r²SCAN predicts that C-type AlP3O9 [Cc] has a volume of 11.5 Å³ per atom. As measured, AlP3O9 (Cc) has a volume of 11.39 Å³/atom (diffraction).
r²SCAN predicts that Ba3In2Te2S4 [Imm2] (temperature: 300) has a lattice thermal conductivity in its best direction at 300 K by the Boltzmann equation in r2SCAN of 1.53 W/(m K), a mean lattice thermal conductivity with one isotope of each element at 300 K by the Boltzmann equation in r2SCAN of 0.99 W/(m K), a share of the heat-carrying phonons' scattering that is by four-phonon collisions at 300 K by the Boltzmann equation in r2SCAN of 13.6 %, a free path beyond which half of the heat is carried at 300 K by the Boltzmann equation in r2SCAN of 8.2 nm, a lattice thermal conductivity along a at 300 K by the Boltzmann equation in r2SCAN of 1.53 W/(m K) and a lattice thermal conductivity along b at 300 K by the Boltzmann equation in r2SCAN of 0.65 W/(m K).
r2SCAN+DMFT at 600 K gives Cu3RuO6 [R-3] a resistivity's change with a tenth of the assumed scattering rate of 10 %, a paramagnet's electronic thermal conductivity at 600 K by DMFT of 4.6 W/(m K) and a paramagnet's power factor at 600 K by DMFT of 1.6 μW/(cm K²).
an independent-particle absorption spectrum (r2SCAN+rVV10, shifted to G0W0's gap) predicts that Na2MgSnTe4 [I-42m] has a calculated height of the onset of absorption above the band gap of 0.84 eV, a birefringence at 589 nm of 0.317 and a refractive index at 589 nm of 2.99.
Boltzmann equation in r2SCAN, with Be's mass set to 24.3 predicts that MgBe2As2 [P-3m1] (temperature: 300, grain: 20, mass of: Be, mass: 24.3) has a share of the lattice thermal conductivity that is tunnelling between modes at 300 K by the Boltzmann equation in r2SCAN, with one element's mass changed of 2.32 %, a share of the heat-carrying phonons' scattering that is by four-phonon collisions at 300 K by the Boltzmann equation in r2SCAN, with one element's mass changed of 8.9 %, a free path beyond which half of the heat is carried at 300 K by the Boltzmann equation in r2SCAN, with one element's mass changed of 18.0 nm, a lattice thermal conductivity along a at 300 K by the Boltzmann equation in r2SCAN, with one element's mass changed of 9.33 W/(m K), a lattice thermal conductivity along b at 300 K by the Boltzmann equation in r2SCAN, with one element's mass changed of 9.33 W/(m K) and a lattice thermal conductivity along c at 300 K by the Boltzmann equation in r2SCAN, with one element's mass changed of 5.53 W/(m K).
r²SCAN gives Sr3Zn3Al2 [Cmcm] a bulk modulus of 36 GPa.
the bands' velocities (r2SCAN, with PBEsol's spin-orbit correction) gives beta-Sn [I41/amd] a plasma energy in r2SCAN, with any correction for spin-orbit coupling of 8.88 eV.
r2SCAN's harmonic phonons, and in part a learned potential's expansion of a structure that it relaxed and DFT didn't predicts that BeAl2SiN4 [I-42m] has a zero-point shift of the gap, with r2SCAN's phonons of -394 meV, a shift of the gap at 300 K from the static crystal's, with r2SCAN's phonons of -431 meV and a change of the gap with temperature near 300 K, with r2SCAN's phonons of -0.290 meV/K.
r2SCAN+rVV10 predicts that chalcopyrite LiInTe2 [I-42d] has a volume of 32.7 Å³ per atom.
r²SCAN predicts that the (30-34) face of WAl5 [P6322] has a surface energy of 1.75 J/m².
isotropic Eliashberg theory in r2SCAN gives Li4YP2 [R-3m] a superconducting temperature by isotropic Eliashberg theory in r2SCAN, with any correction for spin-orbit coupling of 0.0 K.
r2SCAN+rVV10 predicts that Ag2BiCuTe4 [I-42m] has a density of 6.59 g/cm³, an energy above competing phases of 113 meV/atom, a cohesive energy of 2.90 eV/atom and a states at Fermi level of 0.60 per eV per atom.
r²SCAN gives Y5SeS5 [C2/m] a calculated band gap of 0.00 eV.
r²SCAN predicts that Al2C [P63/mmc] has an energy of formation of -0.07 eV per atom.
PBEsol, with the gap widened to HSE06's gives CdAlSbTe [R3m] an electronic permittivity with the gap widened to HSE06's of 9.0 and a static permittivity with the gap widened to HSE06's of 11.4.
HSE06 predicts that Ba2HgO3 [R-3m] has a net moment of 0.00 μB per atom.
r²SCAN predicts that LaPt2Si2 [P4/nmm] has a net moment of 0.00 μB per atom.
r2SCAN+rVV10 gives Zn2TeS [I-42d] a density of 5.16 g/cm³, an energy above competing phases of 37 meV/atom and a cohesive energy of 2.95 eV/atom.
r2SCAN+rVV10 gives Bi2MgSnO6 [P21/c] a net moment of 0.00 μB per atom.
Boltzmann equation in r2SCAN+U gives Ba2CaCoCr2F14 [C2/c] (remark: without scattering by spins) a ratio of the lattice thermal conductivity in r2SCAN+U at 300 K in the best direction to that in the worst of 1.41, a lattice thermal conductivity in r2SCAN+U at 300 K in the worst direction of 1.08 W/(m K) and a mean lattice thermal conductivity at 300 K by the Boltzmann equation in r2SCAN+U of 1.28 W/(m K).
r²SCAN gives famatinite Cu3SbS4 a volume of 19.3 Å³ per atom. As measured, Cu3SbS4 (I-42m) has a volume of 19.49 Å³/atom (diffraction).
r²SCAN predicts that the (110) surface of Ti6ON2 [Pnnm] has a surface energy of 2.43 J/m².
r²SCAN predicts that Na2HgPb [Cmcm] has a width of the hyperbolic range of photon energy of 0.00 eV, a chroma C* of 4, a lightness L* of 84, a redness a* of 1, a yellowness b* of 4 and a least plasma energy over polarisations of 1.16 eV.
r²SCAN gives Cr2VO6 [P42/mnm] a bulk modulus of 243 GPa.
r2SCAN+rVV10 gives the (01-12) surface of Ba3LaO4 [R-3m] a work function of 2.39 eV.
DD-r2SCANH with spin-orbit coupling predicts that BiScO4 [I41md] has an excess of the least direct gap over the band gap by DD-r2SCANH of 0.00 eV.
Eliashberg theory (on r2SCAN's linear response, with PBEsol's spin-orbit correction) predicts that SrMg4Sn2 [P42/mnm] has a product of λ and the phonons' mean square energy in r2SCAN, with any correction for spin-orbit coupling of 145 meV² and a logarithmic mean energy of the phonons that couple in r2SCAN, with any correction for spin-orbit coupling of 12.4 meV.
r²SCAN gives the (100) surface of Ag2SnTe2S [Cmc21] an ionization potential of 5.13 eV.
r2SCAN+rVV10 predicts that Li5Sr2Al5 [P-6m2] has an energy of formation of -0.20 eV per atom.
r²SCAN gives the (102) face of SrCaGe [Pnma] a surface energy of 0.77 J/m².
r2SCAN, at 300 K with vibrations predicts that RuSi2 [Cmce] has a volume at 300 K with vibrations by r2SCAN of 14.04 Å³ per atom.
r²SCAN predicts that La2Pt8As [Amm2] has a volume of 19.0 Å³ per atom.